Simulation summary

| Formula | Symmetry | System | Theory | Remark | Result | measured |
|---|---|---|---|---|---|---|
| thortveitite-type In2Si2O7(110) slab | - | 15.7 Å film | DFT-PBE | - | E_surf 0.8 J/m2 | - |
| B1 F4 In1 Te1 | F-43m | neutral tellurium-on-indium antisite defect, 28-atom cell | DFT-PBE | doubtful: the average over energy may be far from the value at the Fermi level itself, and can even change the other way | average DOS within approximately ±0.4 eV of the Fermi level 0.203 states/eV per atom | - |
| beta-Ga2O3(100) slab | - | 6.0 Å film | DFT (LDA) | - | electron affinity χ 5.2 eV | electron affinity 4 eV (single crystal, (100) face, photoemission spectroscopy) |
| Ge1 Mg1 O6 Sn2 | R3 | - | PBEsol+U | - | hole effective mass (harmonic mean over directions) 1.890 m0 | - |
| Al2 As2 In2 P1 Sb1 | Pm | - | LAK | doubtful: it includes the strain energy of another functional's geometry | enthalpy of mixing ΔH_mix from the Pmn21 end members InAlPAs and InAlSbAs 19.61 meV per atom | - |
| Bi1 Sb1 Te3 | R3m | nanosheet, 2 layers | PBE+D3(BJ) | doubtful | electron affinity χ 4.4 eV | - |
| In1 P1 | - | (110)-oriented slab, about 10 Å thick, with N for the outermost P | AM05 | doubtful: the gap is so narrow that the bands may be crossed or inverted | calculated band gap 0.1 eV | - |
| NaS2 | I-42d | (110) surface, 3.4 Å film | DFT-PBE | - | E_surf 0.2 J/m2 | - |
| Hf1 Sr1 Te6 | Amm2 | nanosheet, 1 layer | PBE+D3(BJ) | - | average nearest-neighbor distance ⟨dNN⟩ 3.064 Å; vertical distance between the top and bottom atoms 9.140 Å; unit-cell parameter a 4.309 Å | - |
| Hf1 O4 Si1 | F-43m | hafnium-site aluminum, 1 in 4 | DFT-PBE | - | cell spin magnetic moment 1 μ_B; highest spin moment of any atom 0.085 μ_B | - |
| ordered Sn0.5Si0.5C | P3m1 | neutral missing silicon atom, 36-atom cell, from the pure elements | revTPSS | doubtful: it includes the strain energy of another functional's geometry | E_f 7.0 eV | - |
| AlInN2 | P3m1 | C substituting for N (site 2 of 6), 1 in 24 | PBE+D3(BJ) | - | unit-cell parameter a 3.050 Å; c-axis lattice parameter 16.02 Å; average distance from the dopant site to its 6 nearest neighbors 2.222 Å; volumetric strain based on volume per atom 0.501 % | - |